Calculated properties

Formula; Space group; Case; Functional; Average volume per atom [Å3/atom]; experiment
ordered Cd0.5Zn0.5Te; P-4m2, #115; -1.5% axial strain in the [100] direction; MACE-MPA-0 (machine-learned potential); 33.0; -
CuO2Pb; P4mm, #99; -; rev-vdW-DF2; 14.9; -
Ti4Si3Ge; Fmmm; -; PET-MAD-S 1.6 (machine-learned potential); 14.8; -
CuIn2PS2; I-4m2, #119; -; GGA-PBEsol; 22.3; -
PbS6SnTi2; P4/mmm, #123; -; MACE-MPA-0 (machine-learned potential); 21.2; -
AgAuF4; I4/mcm, #140; (001) in-plane biaxial strain of +1%; vdW-DF-cx; 14.9; unstrained AgAuF4 (I4/mcm): volume 15.12 Å³/atom (diffraction)
L10 NiPd; P4/mmm; -; LDA; 12.2; -
Ag2BaS2; P-3m1, #164; -; SevenNet-0 (machine-learned potential); 24.7; volume 23.97 Å³/atom (diffraction)